Crystal & Symmetry & Case & measured & Method & Remark & Result \\
\hline
Zr3TaV8 & R3m & - & - & SevenNet-0 (machine-learned potential) & - & GH 14.94 GPa; VRH Young's modulus 43.47 GPa; c11 182.9 GPa; c12 151.5 GPa; c13 147.6 GPa; c33 176.3 GPa \\
rhombohedral Al7P4Sb3 & #146 & -2% equibiaxial strain in (11-20) & - & PET-OMat-S (machine-learned potential) & - & mean atomic volume 23.7 A^3/atom \\
tetragonal NbTiSb & #139 & - & - & PET-OMat-S (machine-learned potential) & - & GH 36.88 GPa; VRH Young's modulus 100.4 GPa; energy per atom referenced to the I4mm structure -68.44 meV atom⁻¹; νH 0.361 \\
chalcopyrite GaCuS2 & #122 & -3.6% equibiaxial strain in (110) & unstrained GaCuS2 (I-42d): volume = 18.75 Å³/atom (diffraction) & PET-OMAD-S (machine-learned potential) & - & mean atomic volume 17.5 A^3/atom \\
monoclinic Si3CS8 & #5 & - & - & DFT (r2SCAN) & - & mean atomic volume 24.5 A^3/atom \\
FeSi & P63/mmc & started as NiAs type & - & hybrid DFT (HSE06) & doubtful & max. atomic spin moment ms 2.143 μB \\
monoclinic Au3Co3Fe & #8 & - & - & DFT (PBEsol) & - & mean atomic volume 13.6 A^3/atom \\
FeNi5 & P4/mmm & - & - & AM05 & - & density of states within about 0.2 eV of the Fermi energy 1.312 states/eV per atom; spin polarization around the Fermi energy -72.59 %; max. atomic spin moment ms 2.552 μB \\
Sc2Bi2TeSe & P4mm & +1% biaxial strain in the (100) plane & - & DFT (LDA) & - & density of states within about 0.2 eV of the Fermi energy 0.183 states/eV per atom \\
monoclinic Ga2P2Se3Te3 & #10 & - & - & r2SCAN+D3(BJ) & - & formation enthalpy -0.08 eV per atom \\
cubic Sn7Pd3 & #229 & - & - & AM05 & doubtful: it includes the strain energy of another functional's geometry & formation enthalpy -0.28 eV per atom \\
rhombohedral Zn2CdS2Se & #160 & - & - & Stillinger-Weber (force field) & - & mean atomic volume 22.2 A^3/atom \\
tetragonal AlGa6Mg & #123 & external pressure of 2.5 GPa & - & DFT (LDA) & - & density of states within about 0.2 eV of the Fermi energy 0.362 states/eV per atom \\
Nd2Ni4AlSi3 & P-4m2 & - & - & DFT (r2SCAN) & - & mean atomic volume 15.7 A^3/atom \\
tetragonal Al2InVBa2S8 & #111 & - & - & DFT (r2SCAN) & doubtful & hole effective mass mh* harmonically averaged over directions 1.442 m_e \\
hexagonal Mg9Te2SeC9 & #189 & - & - & DFT (PBEsol) & - & density of states within about 0.4 eV of the Fermi energy 0.084 states/eV per atom \\